Calculated properties

PdSe (P42/mbc) | SCAN | energy of formation -0.4 eV per atom
SmBiW2O9 (Pnma) | rev-vdW-DF2 | energy of formation -2.4 eV per atom
CdI2-type zirconium(IV) selenide | HSEsol (remark: without LO-TO splitting) | top optical phonon 262 cm⁻¹
Cs2CdGe3Se8 (P212121) | GGA-PBEsol | lattice constant a 7.686 Å | lattice constant b 12.641 Å | lattice constant c 17.807 Å [lab value: a = 7.705, b = 12.682, c = 17.821 Å (293 K, diffraction, on the paper's own axes)]